Formula  Space group  System  Method  Volume per atom [A^3/atom]  expt.
monoclinic ordered Hf$_{0.25}$Zr$_{0.75}$Se$_{2}$  C2/m, monoclinic  -  PBE  22.4  -
rhombohedral Li$_{2}$ZrTeO$_{6}$  R3, rhombohedral  -  MACE-MPA-0 (machine-learned potential)  11.3  volume = 10.69 Å³/atom (diffraction)
HfTa4C5  R-3m  +0.5% biaxial strain in the (0001) plane  PET-OMAD-S (machine-learned potential)  11.2  -
C40 tantalum digermanide  -  +0.5% uniaxial strain along [0001]  r2SCAN  16.1  unstrained TaGe2 (P6222): volume = 15.79 Å³/atom (diffraction)